DFT results

Formula & Space group & Case & Method & Remark & V/N [Å³/atom] & experiment \\
\hline
TiZrPSe2 & P2/m & - & rVV10 & - & 21.3 & - \\
Ca3MgO4 (calcium magnesium oxide) & Cmmm & ε_[001] = -0.8%, uniaxial & BEEF-vdW & - & 13.2 & - \\
Ni3In2Sn intermetallic & P6/mmm & - & MACE-MPA-0 (machine-learned potential) & - & 17.5 & - \\
Cu2Pt intermetallic & Fd-3m & - & r²SCAN & - & 12.6 & - \\
ordered Ge0.25Si0.75 & Pmm2 & - & LDA & - & 20.1 & - \\
Sr2Rh3Sn intermetallic & R-3m & - & PET-OMat-S (machine-learned potential) & - & 21.1 & - \\
delafossite CoPtO2 & - & - & r²SCAN & - & 10.2 & - \\
ordered Cs0.25K0.75H & I4/mmm & biaxially strained by +0.8% in the (001) plane & LDA & - & 23.2 & - \\
lithium bromide & P42/mnm & - & r²SCAN & - & 26.0 & LiBr (Fm-3m): volume 20.81 Å³/atom (diffraction) \\
MgSn2S3 (magnesium tin sulfide) & Immm & - & SCAN+rVV10 & - & 22.3 & - \\
macedonite (lead(II) titanate) & - & - & mBEEF & doubtful: it relaxed to a cell whose proportions differ from the given one's by over 8% & 14.0 & volume 12.68 Å³/atom (298 K, diffraction) \\
Au2SiTe3 & Cmc21 & - & rVV10 & - & 30.8 & - \\
Sn3Ge3Pb2 & R3m & - & LDA & - & 29.7 & - \\
ordered Cs0.25Rb0.75Br2 & Cm & - & r²SCAN & - & 42.8 & - \\
TaNbBi2 & Pmm2 & +1% biaxial strain in the (010) plane & rev-vdW-DF2 & - & 23.8 & - \\
AuAg intermetallic & C2/m & - & HSE06 & - & 17.5 & - \\
Nb6RuIr intermetallic & Pm-3 & - & PET-OMAD-S (machine-learned potential) & - & 16.7 & - \\
Ge3Sn6C & R3m & - & LDA & - & 25.9 & - \\
BaCaCu2Si2 (barium calcium copper silicide) & P-3m1 & - & PBEsol+D3 & - & 21.2 & - \\
TiTa2Si3C6 & P3m1 & - & HSE12s & - & 11.9 & - \\
RbCsH2I4 & I422 & - & LAK & - & 40.2 & - \\
V3Mn intermetallic & Cmmm & - & PBEsol & - & 12.2 & - \\
LaPtNiZn intermetallic & R3m & - & HSE06 & - & 19.6 & - \\
Nb8Ag intermetallic & I4/mmm & biaxially strained by +1% in the (001) plane & r²SCAN & - & 18.2 & - \\
stannite ZnAg2GeSe4 & - & - & rev-vdW-DF2 & - & 25.6 & - \\
ScZrCo4 intermetallic & F-43m & - & r²SCAN & - & 13.1 & - \\
ZrPt2Ga intermetallic & P63/mmc & - & mBEEF & - & 16.7 & - \\
AlB2As3 & P3m1 & - & r²SCAN & - & 16.6 & - \\
Pd3CuAu2In6 & R-3 & - & r2SCAN+D3(BJ)+SOC & - & 20.3 & - \\
FeCd3Se4 (iron cadmium selenide) & P-42m & - & r²SCAN & - & 27.3 & - \\
HfTa2Mo3C6 & P4/mmm & - & optPBE-vdW & - & 11.1 & - \\
MoPt2-type Pt2V & - & biaxially strained by -1.5% in the (010) plane & HSE06 & - & 14.0 & unstrained Pt2V (Immm): volume 14.39 Å³/atom (diffraction) \\